Computed values

RbK₂NbO₄ (space group I4̄2m) was studied in HSE06, where its theoretical smallest direct gap equals 5.163 eV. Y substituting for La in LaRuFeSi2 (space group I-4m2) (1 in 5) was studied in vdW-DF3-opt2 (remark: doubtful: it includes the strain energy of another functional's geometry), where its substitution energy equals -0.10 eV. the Mn₂Ga₂Sn(101̄0) surface (space group P3̄m1) (11.3 Å film) was studied in SOGGA (remark: doubtful: it includes the strain energy of another functional's geometry), where its surface energy equals 1.60 J/m². Within r2SCAN, a substitutional indium impurity at the germanium site (InGe) in CoTl₂GeO₆ (space group R3) (1 in 4) is found to have a density of states within about 0.4 eV of the Fermi level of 0.178 states/eV per atom, a spin polarisation near the Fermi level of -86.64 %, a net spin moment of the cell of 13.08 μB and a largest spin moment on one atom of 2.755 μB. The (100) surface of Rh3Ga (space group Pmmn) (8.7 Å film) was studied in r2SCAN, where its surface energy equals 1.75 J/m². Within LDA, Au substituting for Pb in CsPbCl2Br (space group Cmmm) (1 in 6) is found to have a theoretical widest gap near the Fermi level of 1.688 eV and a theoretical gap between filled and empty levels of 0.000 eV. Measurements on undoped CsPbCl2Br (alloy, Pnma) find a band gap of 2.88 eV. Within TASK, ordered W₀.₅Mo₀.₅STe (space group Pm) is found to have a theoretical smallest direct gap of 1.581 eV. SrPbAl₂O₆ (space group Fm3̄m) was studied in HSE06 (remark: doubtful: the cell and its end members may not have kept one structure), where its energy of mixing from SrAlO3 and PbAlO3 in the Pm-3m structure equals -17.41 meV/atom. Mg substituting for Si in orthorhombic BeSiN2 (space group Pna21) (1 in 16) was studied in r2SCAN+D3(BJ)-ATM, where its theoretical widest gap near the Fermi level equals 5.245 eV and its theoretical gap between filled and empty levels equals 0.000 eV. Within HISS, ordered BaZr₀.₅Ti₀.₅O₃ (space group Fm3̄m) is found to have a theoretical widest gap near the Fermi level of 4.669 eV and a theoretical gap between filled and empty levels of 4.669 eV. Experimentally, BaZr0.5Ti0.5O3 (alloy, Pm-3m) has a band gap of 3.3 eV (diffuse reflectance). Within r2SCAN, the Pd₈In(110) surface (space group I4/mmm) (17.6 Å film) is found to have a work function of 4.98 eV. Within r2SCAN+rVV10, a sheet of PbGeI₄ (space group C2/m) (3 layers) is found to have an electron affinity of 3.81 eV. A neutral hydrogen interstitial (Hᵢ) in VRuCoSi₃ (space group R3m) (24-atom cell, from the pure elements) was studied in r2SCAN+SOC (remark: doubtful: it includes the strain energy of another functional's geometry), where its formation energy equals 0.34 eV. Within r2SCAN, a (10-11) film of Fe₃SnGe (about 8 Å thick (on the ordered crystal's own axes), with Ru for the outermost Fe) is found to have a density of states within about 0.2 eV of the Fermi level of 0.531 states/eV per atom, a spin polarisation near the Fermi level of -9.84 % and a largest spin moment on one atom of 2.510 μB. Within PET-OMat-S (machine-learned potential), neutral interstitial gallium (Gaᵢ) in Ca₂ZnGa₄Al₃ (space group P4̄m2) (30-atom cell, from the pure elements) is found to have a formation energy of 1.96 eV. A neutral phosphorus monovacancy (VP) (site 6 of 6) in In₃GaAl₂P₆ (space group Pm) (24-atom cell) was studied in r2SCAN (remark: doubtful: two programs disagree under PBEsol), where its net spin moment of the cell equals 1.003 μB. Within rev-vdW-DF2, a neutral Sn vacancy (site 2 of 2) in TaSn3Se8 (space group P-3m1) (36-atom cell, from the pure elements) is found to have a formation energy of 4.10 eV. A substitutional boron impurity at the carbon site (BC) in Ti₃PtC₂ (space group P6₃/mmc) (1 in 16) was studied in r2SCAN, where its substitution energy equals 1.34 eV. FeIr5 (space group Cmmm) was studied in PBEsol, where its density of states within about 0.4 eV of the Fermi level equals 1.088 states/eV per atom and its largest spin moment on one atom equals 2.105 μB. Within r2SCAN, the (100) surface of CdHg4Se3Te2 (space group Imm2) (4.5 Å film) is found to have a theoretical band gap of 1.32 eV. Within r2SCAN, the BaAg₂InSe₄(100) surface (space group I4̄2m) (3.6 Å film) is found to have a work function of 5.99 eV. Within PBEsol, RbFeO₆I (space group P312) is found to have a largest spin moment on one atom of 1.638 μB. Within PBEsol+DMFT, Co₄Pd₃Mn₂ (space group C2/m) is found to have a largest lasting moment of a d shell in the paramagnet of 3.640 μB and a largest instantaneous moment of a d shell of 3.784 μB. Within HSE06, the Zr₂Pd₃NiAl₂(112̄0) surface (space group P3m1) (8.4 Å film) is found to have a density of states within about 0.2 eV of the Fermi level of 0.449 states/eV per atom.